{"compound": "tetragonal HgK2Se2", "space_group": "I4/mmm, tetragonal", "method": "DFT-HSE06", "lattice thermal conductivity along a at 300 K by the Boltzmann equation in HSE06 [W/(m K)]": 1.30, "lattice thermal conductivity along b at 300 K by the Boltzmann equation in HSE06 [W/(m K)]": 1.30, "lattice thermal conductivity along c at 300 K by the Boltzmann equation in HSE06 [W/(m K)]": 1.10, "free path beyond which half of the heat is carried at 300 K by the Boltzmann equation in HSE06 [nm]": 13.6, "mean lattice thermal conductivity with one isotope of each element at 300 K by the Boltzmann equation in HSE06 [W/(m K)]": 1.24, "share of the heat-carrying phonons' scattering that is by four-phonon collisions at 300 K by the Boltzmann equation in HSE06 [%]": 29.2}
{"compound": "orthorhombic strontium zinc oxide", "space_group": "Pnma, orthorhombic", "method": "DFT-HSE06", "lattice thermal conductivity along a at 300 K by the Boltzmann equation in HSE06 [W/(m K)]": 4.92, "lattice thermal conductivity along b at 300 K by the Boltzmann equation in HSE06 [W/(m K)]": 6.20, "lattice thermal conductivity along c at 300 K by the Boltzmann equation in HSE06 [W/(m K)]": 3.83, "free path beyond which half of the heat is carried at 300 K by the Boltzmann equation in HSE06 [nm]": 24.1, "mean lattice thermal conductivity with one isotope of each element at 300 K by the Boltzmann equation in HSE06 [W/(m K)]": 5.03, "share of the heat-carrying phonons' scattering that is by four-phonon collisions at 300 K by the Boltzmann equation in HSE06 [%]": 5.8}
{"compound": "orthorhombic O20Sn7Ti3", "space_group": "Cmmm, orthorhombic", "method": "DFT-HSE06", "lattice thermal conductivity along a at 300 K by the Boltzmann equation in HSE06 [W/(m K)]": 15.20, "lattice thermal conductivity along b at 300 K by the Boltzmann equation in HSE06 [W/(m K)]": 14.34, "lattice thermal conductivity along c at 300 K by the Boltzmann equation in HSE06 [W/(m K)]": 18.36, "free path beyond which half of the heat is carried at 300 K by the Boltzmann equation in HSE06 [nm]": 52.9, "mean lattice thermal conductivity with one isotope of each element at 300 K by the Boltzmann equation in HSE06 [W/(m K)]": 16.31, "share of the heat-carrying phonons' scattering that is by four-phonon collisions at 300 K by the Boltzmann equation in HSE06 [%]": 4.0}
{"compound": "chalcopyrite CuGaTe2", "space_group": "I-42d", "method": "DFT-HSE06", "lattice thermal conductivity along a at 300 K by the Boltzmann equation in HSE06 [W/(m K)]": 9.78, "lattice thermal conductivity along b at 300 K by the Boltzmann equation in HSE06 [W/(m K)]": 9.78, "lattice thermal conductivity along c at 300 K by the Boltzmann equation in HSE06 [W/(m K)]": 10.24, "free path beyond which half of the heat is carried at 300 K by the Boltzmann equation in HSE06 [nm]": 159.7, "mean lattice thermal conductivity with one isotope of each element at 300 K by the Boltzmann equation in HSE06 [W/(m K)]": 10.11, "share of the heat-carrying phonons' scattering that is by four-phonon collisions at 300 K by the Boltzmann equation in HSE06 [%]": 15.0, "observed": "thermal conductivity = 6.7 W/(m K) (300 K, less the electrons' part, lattice part), thermal conductivity = 7.4 W/(m K) (300 K)"}
{"compound": "Cu2CoSiO5", "space_group": "C2/m", "method": "DFT-HSE06", "remark": "without scattering by spins", "lattice thermal conductivity along a at 300 K by the Boltzmann equation in HSE06 [W/(m K)]": 3.07, "lattice thermal conductivity along b at 300 K by the Boltzmann equation in HSE06 [W/(m K)]": 2.84, "lattice thermal conductivity along c at 300 K by the Boltzmann equation in HSE06 [W/(m K)]": 4.27, "mean lattice thermal conductivity with one isotope of each element at 300 K by the Boltzmann equation in HSE06 [W/(m K)]": 3.03, "lattice thermal conductivity in its best direction at 300 K by the Boltzmann equation in HSE06 [W/(m K)]": 4.47}
{"compound": "hexagonal AsBBa3O3", "space_group": "P6_3/mmc, hexagonal", "method": "DFT-HSE06", "lattice thermal conductivity along a at 300 K by the Boltzmann equation in HSE06 [W/(m K)]": 1.56, "lattice thermal conductivity along b at 300 K by the Boltzmann equation in HSE06 [W/(m K)]": 1.56, "lattice thermal conductivity along c at 300 K by the Boltzmann equation in HSE06 [W/(m K)]": 1.18, "free path beyond which half of the heat is carried at 300 K by the Boltzmann equation in HSE06 [nm]": 21.9, "mean lattice thermal conductivity with one isotope of each element at 300 K by the Boltzmann equation in HSE06 [W/(m K)]": 1.46, "share of the heat-carrying phonons' scattering that is by four-phonon collisions at 300 K by the Boltzmann equation in HSE06 [%]": 10.5}
{"compound": "monoclinic tristrontium uranate", "space_group": "P2_1/c, monoclinic", "method": "DFT-HSE06", "lattice thermal conductivity along a at 300 K by the Boltzmann equation in HSE06 [W/(m K)]": 1.54, "lattice thermal conductivity along b at 300 K by the Boltzmann equation in HSE06 [W/(m K)]": 1.49, "lattice thermal conductivity along c at 300 K by the Boltzmann equation in HSE06 [W/(m K)]": 1.53, "free path beyond which half of the heat is carried at 300 K by the Boltzmann equation in HSE06 [nm]": 6.9, "mean lattice thermal conductivity with one isotope of each element at 300 K by the Boltzmann equation in HSE06 [W/(m K)]": 1.52, "share of the heat-carrying phonons' scattering that is by four-phonon collisions at 300 K by the Boltzmann equation in HSE06 [%]": 23.3}
{"compound": "tetragonal Ga2SnTe", "space_group": "I-42d, tetragonal", "method": "DFT-HSE06", "lattice thermal conductivity along a at 300 K by the Boltzmann equation in HSE06 [W/(m K)]": 8.72, "lattice thermal conductivity along b at 300 K by the Boltzmann equation in HSE06 [W/(m K)]": 8.72, "lattice thermal conductivity along c at 300 K by the Boltzmann equation in HSE06 [W/(m K)]": 7.67, "free path beyond which half of the heat is carried at 300 K by the Boltzmann equation in HSE06 [nm]": 189.2, "mean lattice thermal conductivity with one isotope of each element at 300 K by the Boltzmann equation in HSE06 [W/(m K)]": 8.50, "share of the heat-carrying phonons' scattering that is by four-phonon collisions at 300 K by the Boltzmann equation in HSE06 [%]": 11.8}
{"compound": "Zn2InSbN4", "space_group": "Pmn21", "method": "DFT-HSE06", "lattice thermal conductivity along a at 300 K by the Boltzmann equation in HSE06 [W/(m K)]": 43.75, "lattice thermal conductivity along b at 300 K by the Boltzmann equation in HSE06 [W/(m K)]": 35.92, "lattice thermal conductivity along c at 300 K by the Boltzmann equation in HSE06 [W/(m K)]": 42.76, "free path beyond which half of the heat is carried at 300 K by the Boltzmann equation in HSE06 [nm]": 262.3, "mean lattice thermal conductivity with one isotope of each element at 300 K by the Boltzmann equation in HSE06 [W/(m K)]": 44.75, "share of the heat-carrying phonons' scattering that is by four-phonon collisions in HSE06 at 300 K [%]": 5.29}
{"compound": "YMoB4", "space_group": "Pbam", "method": "DFT-HSE06", "lattice thermal conductivity along a at 300 K by the Boltzmann equation in HSE06 [W/(m K)]": 48.83, "lattice thermal conductivity along b at 300 K by the Boltzmann equation in HSE06 [W/(m K)]": 44.71, "lattice thermal conductivity along c at 300 K by the Boltzmann equation in HSE06 [W/(m K)]": 54.51, "free path beyond which half of the heat is carried at 300 K by the Boltzmann equation in HSE06 [nm]": 227.3, "mean lattice thermal conductivity with one isotope of each element at 300 K by the Boltzmann equation in HSE06 [W/(m K)]": 53.55, "share of the heat-carrying phonons' scattering that is by four-phonon collisions at 300 K by the Boltzmann equation in HSE06 [%]": 1.5}
{"compound": "Mg2NF", "space_group": "I41/amd", "method": "DFT-HSE06", "lattice thermal conductivity along a at 300 K by the Boltzmann equation in HSE06 [W/(m K)]": 16.67, "lattice thermal conductivity along b at 300 K by the Boltzmann equation in HSE06 [W/(m K)]": 16.67, "lattice thermal conductivity along c at 300 K by the Boltzmann equation in HSE06 [W/(m K)]": 12.00, "free path beyond which half of the heat is carried at 300 K by the Boltzmann equation in HSE06 [nm]": 74.0, "mean lattice thermal conductivity with one isotope of each element at 300 K by the Boltzmann equation in HSE06 [W/(m K)]": 15.41, "share of the heat-carrying phonons' scattering that is by four-phonon collisions at 300 K by the Boltzmann equation in HSE06 [%]": 15.8}
{"compound": "monoclinic AlO9V3", "space_group": "C2/c, monoclinic", "method": "DFT-HSE06", "lattice thermal conductivity along a at 300 K by the Boltzmann equation in HSE06 [W/(m K)]": 1.98, "lattice thermal conductivity along b at 300 K by the Boltzmann equation in HSE06 [W/(m K)]": 1.72, "lattice thermal conductivity along c at 300 K by the Boltzmann equation in HSE06 [W/(m K)]": 1.94, "free path beyond which half of the heat is carried at 300 K by the Boltzmann equation in HSE06 [nm]": 1.9, "mean lattice thermal conductivity with one isotope of each element at 300 K by the Boltzmann equation in HSE06 [W/(m K)]": 1.88, "share of the heat-carrying phonons' scattering that is by four-phonon collisions at 300 K by the Boltzmann equation in HSE06 [%]": 39.6}
{"compound": "Ba2GeP2", "space_group": "P21/c", "method": "DFT-HSE06", "lattice thermal conductivity along a at 300 K by the Boltzmann equation in HSE06 [W/(m K)]": 1.71, "lattice thermal conductivity along b at 300 K by the Boltzmann equation in HSE06 [W/(m K)]": 1.77, "lattice thermal conductivity along c at 300 K by the Boltzmann equation in HSE06 [W/(m K)]": 1.89, "free path beyond which half of the heat is carried at 300 K by the Boltzmann equation in HSE06 [nm]": 33.1, "mean lattice thermal conductivity with one isotope of each element at 300 K by the Boltzmann equation in HSE06 [W/(m K)]": 1.81, "share of the heat-carrying phonons' scattering that is by four-phonon collisions at 300 K by the Boltzmann equation in HSE06 [%]": 6.2}
{"compound": "geikielite (magnesium titanate)", "method": "DFT-HSE06", "lattice thermal conductivity along a at 300 K by the Boltzmann equation in HSE06 [W/(m K)]": 11.48, "lattice thermal conductivity along b at 300 K by the Boltzmann equation in HSE06 [W/(m K)]": 11.48, "lattice thermal conductivity along c at 300 K by the Boltzmann equation in HSE06 [W/(m K)]": 10.48, "free path beyond which half of the heat is carried at 300 K by the Boltzmann equation in HSE06 [nm]": 43.8, "mean lattice thermal conductivity with one isotope of each element at 300 K by the Boltzmann equation in HSE06 [W/(m K)]": 11.27, "share of the heat-carrying phonons' scattering that is by four-phonon collisions at 300 K by the Boltzmann equation in HSE06 [%]": 4.4, "observed": "thermal conductivity = 6.7 W/(m K) (ceramic, 298 K, 1.7% porosity)"}
{"compound": "YGaN2", "space_group": "Pmc21", "method": "DFT-HSE06", "lattice thermal conductivity along a at 300 K by the Boltzmann equation in HSE06 [W/(m K)]": 20.90, "lattice thermal conductivity along b at 300 K by the Boltzmann equation in HSE06 [W/(m K)]": 12.51, "lattice thermal conductivity along c at 300 K by the Boltzmann equation in HSE06 [W/(m K)]": 20.87, "free path beyond which half of the heat is carried at 300 K by the Boltzmann equation in HSE06 [nm]": 49.0, "mean lattice thermal conductivity with one isotope of each element at 300 K by the Boltzmann equation in HSE06 [W/(m K)]": 18.25, "share of the heat-carrying phonons' scattering that is by four-phonon collisions at 300 K by the Boltzmann equation in HSE06 [%]": 7.2}
{"compound": "wolframite-type scandium niobate", "method": "DFT-HSE06", "lattice thermal conductivity along a at 300 K by the Boltzmann equation in HSE06 [W/(m K)]": 8.79, "lattice thermal conductivity along b at 300 K by the Boltzmann equation in HSE06 [W/(m K)]": 5.90, "lattice thermal conductivity along c at 300 K by the Boltzmann equation in HSE06 [W/(m K)]": 10.82, "free path beyond which half of the heat is carried at 300 K by the Boltzmann equation in HSE06 [nm]": 24.1, "mean lattice thermal conductivity with one isotope of each element at 300 K by the Boltzmann equation in HSE06 [W/(m K)]": 8.51, "share of the heat-carrying phonons' scattering that is by four-phonon collisions at 300 K by the Boltzmann equation in HSE06 [%]": 3.8}